At the optB88-vdW level, Mo₄S₃Se₂Te₃ [P3m1] shows an E_form of -0.57 eV per atom. At the DFT (PBEsol) level, Ag₂GaAlO₄ [I-4] shows a mean atomic volume of 13.0 Å3/atom. Experimentally, unstrained Cu2HgI4 (I-42m) has a volume of 32.45 Å³/atom (diffraction). According to DFT (PBEsol), β-Cu₂HgI₄ (+3% strain applied along the [001] axis) has a mean atomic volume of 32.1 Å3/atom. At the DFT (PBEsol) level, AlInB₂PAs₃ [Cm] (remark: doubtful: the cell and its end members may not have kept one structure) shows a formation energy referenced to the Cm phases of In₂B₂PAs₃ and Al₂B₂PAs₃ of -5.607 meV per atom.